LDA predicts that SnO2 (space group P6222) has an electron effective mass of 0.34 m0. Experimentally, SnO2 (P42/mnm) has an electron mass of 0.3 m_e (density-of-states). PBEsol predicts that ordered Cd0.5Zn0.5Se0.5Te0.5 (space group P3m1) has a lowest Γ-point phonon frequency excluding acoustic modes (imaginary reported as negative) of 34.65 cm⁻¹. PET-OMAD-S (machine-learned potential) predicts that SnGeSeTe (space group P4/mmm) has a formation energy from the elements of -0.19 eV per atom. PBE predicts that ScGaO3 (space group C2/m) has a formation energy from the elements of -2.71 eV per atom. PBE predicts that Pb2CdAs2 (space group Cmc21) has a maximum first-shell bond length around lead of 3.207 angstrom. HSE06 predicts that ordered AlTe0.5Se0.5 (space group R3m) (+2.25% shear strain between [11-20] and [0001]) has a calculated direct gap Eg,dir of 2.031 eV. PBE+U predicts that ordered PbZr0.5Ti0.5O3 (space group Fm-3m) has an orientationally averaged effective hole mass (harmonic average) of 0.481 m0. PBE gives vanadium niobium oxide (VNbO4) (space group Pmmm) (+1.5% biaxial strain in the (001) plane, other dimensions held) a density of states within about 0.4 eV of the Fermi energy of 0.534 states/eV per atom, a degree of spin polarisation around EF of 70.05 %, a largest atomic spin magnetic moment of 1.607 μB, a strain energy Es of 7.409 meV/atom and an average in-plane stress (tensile positive) of 7.262 GPa. LAK gives intermetallic NaHg2 (space group P6/mmm) a density of states within about 0.2 eV of the Fermi energy of 0.369 states/eV per atom. r2SCAN gives ruthenium nickel germanide (Ru5Ni3Ge4) (space group Pmm2) a density of states within about 0.4 eV of the Fermi energy of 0.847 states/eV per atom. HSE06 predicts that disodium selenate (Na2SeO4) (space group Fddd) has a calculated direct gap Eg,dir of 5.322 eV. PBE gives ordered Hf0.5Zr0.5O2 (space group P4/mmm) (at 2 GPa) a length of lattice vector a of 3.593 angstrom, a lattice constant c of 5.082 angstrom, a mass density of 8.446 g/cc, a mean nearest-neighbour distance of 2.196 angstrom, a shortest Zr–neighbor distance in the first coordination shell of 2.207 angstrom and a maximum first-shell bond length around zirconium of 2.207 angstrom. PBEsol gives Ta3AlC2 (space group P63/mmc) a density of states within about 0.4 eV of the Fermi energy of 0.193 states/eV per atom. MACE-MPA-0 (machine-learned potential) gives CaMgPt3O8 (space group R3m) an average volume per atom of 12.8 Å3/atom. MS2 gives gamma-Si3N4 (space group Fd-3m) a formation energy from the elements of -1.07 eV per atom. Experimentally, Si3N4 (Fd-3m) has a formation enthalpy of -776 kJ/mol (powder, oxide melt drop solution calorimetry). PBE0 predicts that In2Ga3AlAs6 (space group P3m1) (+0.5% biaxial strain in the (0001) plane) has a calculated direct gap Eg,dir of 1.458 eV. PBE predicts that ordered Hf0.5Ti0.5Si (space group Cmmm) has a formation energy from the elements of -0.46 eV per atom. PBEsol predicts that cotunnite-type CaH2 (space group Pnma) has a static k value of 10.8. EAM (force field) predicts that FePtNi (space group P3m1) (+1.6% biaxial strain in the (11-20) plane) has a strain energy Es of 4.772 meV/atom and an average in-plane stress (tensile positive) of 3.925 GPa. PBE0@PBE predicts that an isolated sheet of ordered Ge0.5Sn0.5Se2 has an ionization energy of 6.69 eV. PBE+D3(BJ) gives AuBr (space group P42/ncm) (remark: without LO-TO splitting) a top zone-centre optical mode of 240 cm⁻¹. PBE gives calcium aluminum bismuth oxide (Ca2AlBiO6) (space group Fm-3m) (at 6 GPa) an electron effective mass of 0.24 m0. PBEsol predicts that tantalum niobium silicide (Ta2NbSi6) (space group C222) (+1.5% biaxial strain in the (001) plane) has a density of states within about 0.2 eV of the Fermi energy of 0.356 states/eV per atom, a strain energy Es of 8.156 meV/atom and an average in-plane stress (tensile positive) of 6.085 GPa. rVV10 gives ordered W0.25Mo0.75Te2 (space group Imm2) (-2.4% biaxial strain in the (010) plane) an average in-plane stress (tensile positive) of -3.579 GPa.